crystal; space group; system; observed; functional; remark; result
AgNiP; P4/nmm; on the lattice of MgNiP; -; HSE06 hybrid DFT; -; density of states within about 0.2 eV of the Fermi level 0.505 states/eV per atom
SnAgAu2; I-4m2; -; -; r2SCAN meta-GGA; -; formation energy 0.0 eV per atom
Ga2NiSe4; I-42m; -; -; HSE06 hybrid DFT; doubtful; theoretical band gap 1.6 eV
SnNb2Zr2Ge; Cmcm; -; -; r2SCAN+SOC; -; theoretical band gap 0.0 eV
Sc5LuN6; P-3m1; -; -; BEEF-vdW; -; volume 12 Å³ per atom
Ga4Ni3CoGe4; I-42m; ε_[110] = -3.6%, uniaxial; -; r2SCAN meta-GGA; -; "lattice constant a 5.557 Å; lattice constant c 10.98 Å; density 7.891 g/cm³; mean distance to the nearest neighbour 2.428 Å; shortest distance from Ni to its first shell of neighbours 2.416 Å; longest distance from Ni to its first shell of neighbours 2.778 Å"
NbAlBa2O6; Fm-3m; -; -; DFT (PBEsol); -; volume 12 Å³ per atom
BaSrBiF; P4/nmm; -; -; r2SCAN meta-GGA; -; volume 33 Å³ per atom
Ti3AlC; Pm-3m; +2.4% biaxial strain in the (001) plane; -; PET-MAD-S 1.6 (machine-learned potential); without LO-TO splitting; highest zone-center phonon frequency 706 cm⁻¹
SnZn2Se4; I-4; pressurized to 3 GPa; -; HSE06 hybrid DFT; -; theoretical band gap 1.8 eV
Ca2CdSO6; R-3; -; -; DFT (PBEsol); -; "hole mass (harmonic mean over directions) 2.430 m_e; shear modulus (Hill average) 38.97 GPa; Young's modulus (Hill average) 107.0 GPa; Poisson's ratio (Hill average) 0.373; longitudinal speed of sound in a polycrystal 6.317 km/s"
TiSTe; P-6m2; pressurized to 6 GPa; -; rVV10; -; lowest optical phonon at the zone centre (negative if imaginary) 37.47 cm⁻¹
HfTi2Ru; P4/mmm; -; -; DFT (PBEsol); -; bulk modulus 151 GPa
Ga4PN3; Cm; -; -; PET-OMAD-S (machine-learned potential); -; "longitudinal speed of sound in a polycrystal 6.415 km/s; transverse speed of sound in a polycrystal 3.463 km/s; elastic Debye temperature 485.1 K"
CsKAgSb; P21/m; -3.6% biaxial strain in the (001) plane; -; HSE06 hybrid DFT; -; lowest optical phonon at the zone centre (negative if imaginary) 39.62 cm⁻¹
Zn2SrBa2; P-3m1; -; -; AM05; -; formation energy 0.0 eV per atom
Cu2CdSiSe4; I-42m; -; -; HSE06 hybrid DFT; -; theoretical smallest direct gap 1.531 eV
Al2NiPtCu2; P4mm; -; -; PET-OMat-S (machine-learned potential); doubtful: the cell is unstable against strain in DFT; "elastic constant C11 119.5 GPa; elastic constant C12 160.8 GPa; elastic constant C13 144.2 GPa; elastic constant C33 198.2 GPa; elastic constant C44 91.57 GPa"
Rh2O3(II)-type In2O3; -; ε_[010] = +0.75%, uniaxial; unstrained In2O3 (cubic bixbyite, Ia-3): highest zone-centre phonon 636.2 cm⁻¹ (single crystal, 10 K, Raman spectroscopy); r2SCAN+D4; without LO-TO splitting; highest zone-center phonon frequency 622 cm⁻¹
In2IrLa; Cmcm; -; -; OFR2; -; theoretical band gap 0.0 eV
AlGa3BAs5; R3m; -; -; r2SCAN+SOC; doubtful: it includes the strain energy of another functional's geometry; formation energy -0.3 eV per atom
SeO3; P6322; -; SeO3 (tetragonal, P-421c): density 3.44 g/cm³ (298 K); r2SCAN meta-GGA; -; "density 5.746 g/cm³; mean distance to the nearest neighbour 1.833 Å; lattice constant a 4.510 Å; lattice constant c 4.166 Å; mean distance from the Se site to its 6 nearest neighbours 1.833 Å"
AlGa2InP4; P-42m; under biaxial strain of +1% in the (001) plane, other dimensions fixed; -; GFN1-xTB (tight binding); -; "energy relative to the unstrained cell 2.214 meV/atom; mean in-plane stress, positive in tension 1.512 GPa"
AgNi2V; P4/mmm; constrained to the VPd2Ag lattice; -; HSE06 hybrid DFT; -; lowest optical phonon at the zone centre (negative if imaginary) 53.43 cm⁻¹
ZnMg3Ge2O8; R-3m; -; -; SevenNet-l3i5 (machine-learned potential); -; "transverse speed of sound in a polycrystal 4.270 km/s; elastic Debye temperature 646.4 K"
La2TeSeHF; Imm2; -; -; PET-MAD-S 1.6 (machine-learned potential); -; volume 22 Å³ per atom
KSmSe2; R-3m; -; -; optB86b-vdW+U; -; "density of states within about 0.2 eV of the Fermi level 1.235 states/eV per atom; mean Fermi velocity 1.357 10⁵ m/s; spin polarisation near the Fermi level 67.01 %; largest spin moment on one atom 5.333 μB"
HgCd3SeTe3; P3m1; -; -; PET-OMat-S (machine-learned potential); without LO-TO splitting; highest zone-center phonon frequency 170 cm⁻¹
RaSnF6; R-3; -; -; DFT (PBEsol); -; formation energy -3.1 eV per atom
Ir2V3Nb3; R32; -; -; DFT-LDA; -; theoretical band gap 0.0 eV
BiInRb2I6; R-3; -; -; DFT (PBEsol); -; mean electron effective mass 0.18 electron masses
RbCdAs; P4/nmm; -; -; PET-MAD-S 1.6 (machine-learned potential); -; "elastic constant C44 12.32 GPa; Poisson's ratio (Hill average) 0.245; longitudinal speed of sound in a polycrystal 2.994 km/s; transverse speed of sound in a polycrystal 1.740 km/s; elastic Debye temperature 185.7 K"